First-principles data

formula  space group  case  method  remark  result  lab value
LiPF6  R-3  start: r²SCAN  GW (G0W0@r2SCAN)  -  calculated band-gap energy 14.25 eV  -
LiBe(SO4)F  P21  -  r²SCAN  -  heat of formation -2.27 eV per atom  -
Ir2CuSn  Fm-3m  -  GGA-PBE  -  V/N 15.3 Å3/atom  -
YNi4As2  P42/mnm  -  r²SCAN  -  magnetization M 0.00 μB per atom  -
Cs3TaS4  Cmc21  -  GGA-PBE  -  magnetization M 0.00 μB per atom  -
inverse spinel CuFe2O4  Imma  -  HSE06  -  calculated min. direct gap 2.34 eV; density 5.41 g/cm3  CuFe2O4 (tetragonal spinel, I41/amd): density 5.35 g/cm³ (X-ray density)
CePt5Sb  R-3m  -  r²SCAN  -  heat of formation -0.74 eV per atom  -
Li2MnTeSe  P42mc  -  r²SCAN  -  largest site-resolved magnetic moment 4.31 μB; magnetic polarization J 0.00 T; magnetic energy difference ΔE = E_other − EFM (lowest-energy other order) -69 meV per magnetic atom  -
Ti5CuP3  Amm2  -  GGA-PBEsol  -  magnetization M 0.00 μB per atom  -
Li2SiAs2  Pna21  -  r²SCAN  -  magnetization M 0.00 μB per atom  -
TaNb4OsSi2  I4/mcm  -  GGA-PBE  -  heat of formation -0.42 eV per atom  -
Cs2Li3CrTe4  P21/m  -  r²SCAN  -  density 4.39 g/cm3; decomposition energy ΔEd (compound minus competing phases) 49 meV/atom; cohesive energy Ec 2.88 eV per atom  -
K4CaEuTe4  I222  -  GGA-PBE  -  density 3.15 g/cm3; decomposition energy ΔEd (compound minus competing phases) 89 meV/atom; cohesive energy Ec 2.90 eV per atom  -
RbMnIO6  P312  -  a test of r2SCAN's magnetic order (no splitting calculated)  -  HSE06 mean altermagnetic band splitting 0.000 eV  -
V2CAs  P63/mmc  -  r²SCAN  -  shear modulus G 130 GPa; elastic modulus (E) 324 GPa  -
Cu2MgS2  P42/nmc  -  HSEsol  -  magnetization M 0.00 μB per atom  -
NiBr2  I41/amd  -  r2SCAN+rVV10  -  largest site-resolved magnetic moment 1.45 μB; magnetic polarization J 0.00 T; magnetic energy difference ΔE = E_other − EFM (lowest-energy other order) -181 meV per magnetic atom  NiBr2 (R-3m): ordered moment 2 μB (for Ni)
ThGaSi  I41md  non-spin-polarized  r²SCAN  -  V/N 21.4 Å3/atom  -
Zr3Ti2Si3  P63/mcm  -  GGA-PBE  -  heat of formation -0.86 eV per atom  -
CsGeCl3  P63mc  -  HSEsol  -  magnetization M 0.00 μB per atom  -
KLi3S2  P-3m1  -  r2SCAN+rVV10  -  magnetization M 0.00 μB per atom  -
MnO  Fm-3m  -  r2SCAN+U  -  V/N 11.0 Å3/atom  MnO (P63mc): volume 13.26 Å³/atom (diffraction)
HoAuIn  P-62m  -  r²SCAN  -  V/N 22.4 Å3/atom  volume 22.02 Å³/atom (diffraction)
HgSiO3  Pnma  -  HSE06  -  calculated min. direct gap 4.46 eV  -
Tl2HgSnTe4  I-42m  -  HSE06  -  V/N 33.9 Å3/atom  volume 31.54 Å³/atom (175 K, diffraction)
Be5CN2  P63mc  -  r²SCAN  -  bulk elastic modulus 207 GPa  -
CuFeF4  C2/m  -  r²SCAN  -  heat of formation -2.15 eV per atom  -
angelellite (Fe4O3(AsO4)2)  P-1  -  r2SCAN+U  -  calculated band-gap energy 2.40 eV  -
Na5Mn3O8  P1  -  r2SCAN+U  -  calculated band-gap energy 1.34 eV  -
Rb2NiBr6  P2/m  -  r2SCAN+rVV10  -  density 3.97 g/cm3; decomposition energy ΔEd (compound minus competing phases) 46 meV/atom; cohesive energy Ec 2.83 eV per atom  -
Ag2Cu2O3  I41/amd  -  r²SCAN  -  heat of formation -0.51 eV per atom  -
TbRhPd3Cd3  R-3m  -  r²SCAN  4f moments left out  magnetization M 0.00 μB per atom  -